A (001)-cut slab of Cu$_2$Al (approximately 11 Å thick, with Sn on the outermost Al sites) was studied in OFR2, where its density of states within about 0.2 eV of the Fermi level equals 0.324 states/eV per atom.
A P$_{S}$ center (site 1 of 2) in In$_8$TeS$_2$Se$_5$ [P3m1] (substitution level 1/6) was studied in DFT-LDA (remark: doubtful), where its net spin moment of the cell equals 0.122 μB and its largest spin moment on one atom equals 0.055 μB.
Ge substituting for Si in Ta5B2Si [Fmmm] (1 in 4) was studied in HSE, where its density of states within about 0.4 eV of the Fermi level equals 0.248 states/eV per atom.
Within GGA-PBEsol, a Vac$_{Ag}$[0] center (site 4 of 5) in Mg$_3$Ag$_{12}$Al [P4/mmm] (32-atom supercell, elemental reference states) is found to have a defect formation energy of 0.89 eV.
Within HSE, an Ir$_{Zr}$ center in 1T-ZrTe$_2$ [P-3m1] (substitution level 1/9) is found to have a density of states within about 0.4 eV of the Fermi level of 0.177 states/eV per atom.
Within HSE, Ba$_8$Ir$_4$Al$_3$Ga [R3m] is found to have a volume of 37.5 Å³ per atom.
Within BLYP, a Co$_{Ag}$[0] center in Co$_2$AgAl$_2$ [R3m] (35-atom supercell, elemental reference states) (remark: doubtful: it includes the strain energy of another functional's geometry) is found to have a defect formation energy of -0.10 eV.
Within DD-RSH-CAM, Sr$_8$AuP$_5$ [I-4] is found to have a theoretical widest gap near the Fermi level of 1.865 eV and a theoretical gap between filled and empty levels of 1.865 eV.
Nb4CoIr3 [Pm] was studied in r²SCAN, where its energy of formation equals -0.44 eV per atom.
Within GGA-PBEsol, Mg4RhAu2Ag [R-3m] (remark: without LO-TO splitting) is found to have a top optical phonon of 283 cm⁻¹.
Within DFT-LDA, Y4Al2O9 [P21/c] is found to have a volume of 13.0 Å³ per atom. Experiment gives Y4Al2O9 (P21/c) a volume of 13.60 Å³/atom (293 K, diffraction).
A Vac$_{Al}$[0] center (site 3 of 3) in InAl$_3$P$_3$As [Pmm2] (calculated in a cell of 32 atoms) was studied in r²SCAN+D4 (remark: doubtful: the moment doesn't fit the electron count, so bands are partly filled on this k-mesh), where its net spin moment of the cell equals 1.667 μB and its largest spin moment on one atom equals 0.378 μB.
Within r²SCAN, an In$_{Mn}$ center (8-fold site) in La$_3$Mn$_2$Sb$_3$O$_{14}$ [R-3m] (substitution level 1/4) (remark: doubtful: the moment doesn't fit the electron count, so bands are partly filled on this k-mesh) is found to have a theoretical widest gap near the Fermi level of 0.624 eV and a theoretical gap between filled and empty levels of 0.000 eV.
The (110) face of TaNb$_{10}$ [C2/m] (d$_{slab}$ = 9.6 Å) was studied in HSE, where its work function equals 3.49 eV.
HfNb$_5$B$_4$ [P4/m] was studied in mBEEF, where its volume equals 12.7 Å³ per atom.
The (010) face of PuNiC$_2$ [Amm2] (d$_{slab}$ = 6.8 Å) was studied in HSE, where its net moment equals 1.38 μB per atom.
Within r²SCAN+SOC, a Vac$_{Cu}$[0] center (site 4 of 5) in PtCu$_5$ [Cm] (36-atom simulation cell, Cu-rich chemical potentials) (remark: doubtful: it includes the strain energy of another functional's geometry) is found to have a defect formation energy of 1.25 eV.
Within MACE-MPA-0 (machine-learned potential), the (001) face of Y$_3$Co [Pnma] (d$_{slab}$ = 6.2 Å) is found to have a surface energy of 0.91 J/m².
Sn2SSe [R3m] was studied in MS1, where its theoretical widest gap near the Fermi level equals 0.357 eV and its theoretical gap between filled and empty levels equals 0.357 eV.
A Vac$_{Ag}$[0] center (next to 4 Te) in AuAg$_5$Te$_8$ [I-4] (calculated in a cell of 28 atoms) was studied in DFT-LDA, where its theoretical gap between filled and empty levels equals 0.000 eV.
YSc$_4$Pd$_5$ [P4/mmm] was studied in SOGGA (remark: doubtful: it includes the strain energy of another functional's geometry), where its energy of formation equals -0.84 eV per atom.
SrMnGe [P4/nmm] was studied in HSE, where its theoretical band gap equals 0.00 eV.
A Vac$_{Pt}$[0] center (site 1 of 7) in Pt$_{11}$Al$_5$ [P2/m] (calculated in a cell of 32 atoms) was studied in GGA-PBEsol, where its density of states within about 0.4 eV of the Fermi level equals 0.370 states/eV per atom.
Within r²SCAN+D3(BJ), a sheet of LaH2Cl is found to have an electron affinity of 3.84 eV.